Task: estimate the DFT (r2SCAN) result for 211 MAX phase AlV$_{2}$C.
Answer: formation energy -0.62 eV/atom
Experimentally, it has a formation enthalpy of -188 kJ/mol (give or take 0.037, at 298 K, from a reaction's equilibrium temperature).

Task: estimate the DFT (PBEsol) result for Ni$_{2}$PtCu$_{5}$ in I4/mmm.
Answer: formation energy -0.03 eV/atom

Q: What does AM05 give for wurtzite ZnTe (+2% [11$\bar{2}$0] uniaxial strain, lateral dimensions fixed)?
A: The computed lowest direct bandgap is 1.171 eV.
In the lab, ZnTe (P63mc) shows a band gap of 2.3 eV (nanostructure, micro-photoluminescence of single nanowires at room temperature).

Task: estimate the hybrid DFT (HSE06) result for PbGe$_{2}$Br$_{6}$ in C2/m (remark: doubtful).
Answer: m$_{h}$* (harmonic average over directions) 1.044 mₑ